Simulation summary

V2CSi in R-3m, #166 by LDA (VWN) -> density of states within about 0.4 eV of the Fermi level 0.915 states/eV per atom
Si6C5Ge in P1, #1 by SCAN -> density of states within about 0.4 eV of the Fermi level 0.078 states/eV per atom
HfTaZr2Nb4W4 in Pmm2, #25 by PBE -> density of states within about 0.4 eV of the Fermi level 0.712 states/eV per atom
YRuBi in F-43m, neutral Bi-on-Ru antisite, 24-atom cell by PBE -> density of states within about 0.4 eV of the Fermi level 0.881 states/eV per atom
MnCo4Ni3 in P-4m2, #115 by WC -> density of states within about 0.4 eV of the Fermi level 1.139 states/eV per atom, spin polarisation near the Fermi level -24.57 %, largest spin moment on one atom 2.845 μB
LiHg3 in P63/mmc, #194, Cu-for-Li substitution, +1.2% (0001) epitaxial strain, dopant fraction 1/6 by AM05 -> density of states within about 0.4 eV of the Fermi level 0.253 states/eV per atom
HfTaNbC3 in Imm2, #44, neutral Ta vacancy, 30-atom simulation cell by r2SCAN -> density of states within about 0.4 eV of the Fermi level 0.235 states/eV per atom
ScCdSn in P-62m, #189 by PBEsol -> density of states within about 0.4 eV of the Fermi level 0.763 states/eV per atom
Ba2FeNbO6 in P4/mmm, #123, F-for-O substitution (next to 2 Fe), 16.7% F-doped by r2SCAN (remark: not the ground state) -> density of states within about 0.4 eV of the Fermi level 0.144 states/eV per atom, spin polarisation near the Fermi level -75.39 %, net spin moment of the cell 4.224 μB, largest spin moment on one atom 3.723 μB
YCI in C2/m, #12 by r²SCAN+rVV10 -> density of states within about 0.4 eV of the Fermi level 0.254 states/eV per atom
ordered Ta0.5Nb0.5As0.5P0.5 in Imm2, #44, Sn-for-As substitution, 20% Sn-doped by r2SCAN -> density of states within about 0.4 eV of the Fermi level 0.280 states/eV per atom
CuGaS2 in Cm, #8, Mg-for-Cu substitution, -1% equibiaxial strain parallel to (10-10), Mg doping level 11.1% by LDA -> density of states within about 0.4 eV of the Fermi level 0.168 states/eV per atom
CaMnSi in P4/nmm by PBE -> density of states within about 0.4 eV of the Fermi level 0.714 states/eV per atom, spin polarisation near the Fermi level -18.65 %, largest spin moment on one atom 2.022 μB [measured: ordered moment 3.3 μB (for Mn, roughly, by neutron diffraction)]
NbSF2 in P4/mmm, #123, Sc-for-Nb substitution, site fraction 1/8 by PBEsol (remark: doubtful) -> density of states within about 0.4 eV of the Fermi level 0.392 states/eV per atom
Ta4Zn5 in I4/mmm, #139, Ag-for-Zn substitution (12-fold site), 20% Ag-doped by PBE -> density of states within about 0.4 eV of the Fermi level 0.528 states/eV per atom
Al in Fm-3m, neutral O interstitial, 27-atom cell by PBE -> density of states within about 0.4 eV of the Fermi level 0.387 states/eV per atom
Au in Im-3m, #229, Mg at a substitutional site, site fraction 1/32 by PBEsol -> density of states within about 0.4 eV of the Fermi level 0.281 states/eV per atom
NbWS2Se2 in Cm by PBE+D3(BJ) -> density of states within about 0.4 eV of the Fermi level 0.430 states/eV per atom, energy of mixing from WSSe and NbSSe in the Cm structure 0.766 meV/atom
ordered WSe0.5Te1.5 in Pm, #6, neutral interstitial H, 24-atom simulation cell by rev-vdW-DF2 -> density of states within about 0.4 eV of the Fermi level 0.292 states/eV per atom
Zr2TiPdSi4 in Pm, Ga substituting for Si (site 2 of 4), 12.5% Ga by r2SCAN -> density of states within about 0.4 eV of the Fermi level 0.506 states/eV per atom
niccolite (NiAs), (11-20) slab, slab thickness = 3.6 Å by LDA -> density of states within about 0.4 eV of the Fermi level 0.555 states/eV per atom
Ti3Sb in Pm-3n, #223, Cd-for-Sb substitution, 12.5% Cd-doped by optB86b-vdW (remark: doubtful: the average over energy may be far from the value at the Fermi level itself, and can even change the other way) -> density of states within about 0.4 eV of the Fermi level 1.502 states/eV per atom
ordered Si0.5Ge0.1Sn0.4 in R3m, #160, P-for-Si substitution (site 4 of 5), 20% P-doped by PBEsol (remark: doubtful) -> density of states within about 0.4 eV of the Fermi level 0.202 states/eV per atom
YTaW4 in F-43m, #216, Mo-for-Ta substitution, site fraction 1/4 by PBEsol -> density of states within about 0.4 eV of the Fermi level 0.464 states/eV per atom